{"compound": "InAl6Sb3As4", "space_group": "C2/m", "method": "r2SCAN+SOC", "mean atomic volume [A^3/atom]": 21.1}
{"compound": "hexagonal SiO2", "space_group": "P6322", "method": "AM05", "mean atomic volume [A^3/atom]": 16.2, "lab value": "SiO2 (P3221): volume 12.58 Å³/atom (298 K, diffraction)"}
{"compound": "tetragonal Ti2Ru3PtAl2 intermetallic", "space_group": "I-4m2", "method": "r2SCAN+SOC", "mean atomic volume [A^3/atom]": 14.0}
{"compound": "trigonal HgCdSTe", "space_group": "P3m1", "method": "r2SCANh", "mean atomic volume [A^3/atom]": 30.1}
{"compound": "Al2Rh", "space_group": "Pmmm", "method": "PBEsol", "mean atomic volume [A^3/atom]": 14.0}
{"compound": "rhombohedral magnesium copper antimonide Mg2Cu3Sb", "space_group": "R-3m", "method": "HSE06", "mean atomic volume [A^3/atom]": 16.8}
{"compound": "Ru2AlGe", "space_group": "P4/mmm", "method": "r2SCAN", "mean atomic volume [A^3/atom]": 13.3}
{"compound": "tetragonal AuZn2Al intermetallic", "space_group": "I-4m2", "method": "r2SCAN", "mean atomic volume [A^3/atom]": 15.3}
{"compound": "rhombohedral silver strontium phosphide Ag4SrP2", "space_group": "R-3m", "method": "AM05", "mean atomic volume [A^3/atom]": 19.1}
{"compound": "trigonal Mg2STe", "space_group": "P3m1", "system": "at 4 GPa", "method": "WC", "mean atomic volume [A^3/atom]": 25.4}
{"compound": "orthorhombic VRuPtAu intermetallic", "space_group": "Pmmm", "system": "-1.5% biaxial strain in the (100) plane", "method": "r2SCAN", "remark": "doubtful", "mean atomic volume [A^3/atom]": 14.7}
{"compound": "trigonal Pd2In3 intermetallic", "space_group": "P-3m1", "method": "HISS", "mean atomic volume [A^3/atom]": 19.8}
{"compound": "tetragonal Ba2Sr2Ca4Si3Ge", "space_group": "I4mm", "method": "GAM", "mean atomic volume [A^3/atom]": 33.5}
{"compound": "tetragonal VMo2W3 intermetallic", "space_group": "P4/mmm", "method": "rev-vdW-DF2", "mean atomic volume [A^3/atom]": 15.4}
{"compound": "MgCoB", "space_group": "P4/nmm", "method": "PBEsol", "mean atomic volume [A^3/atom]": 11.4}
{"compound": "trigonal SnB2O3F2", "space_group": "P31m", "method": "rVV10", "mean atomic volume [A^3/atom]": 10.6}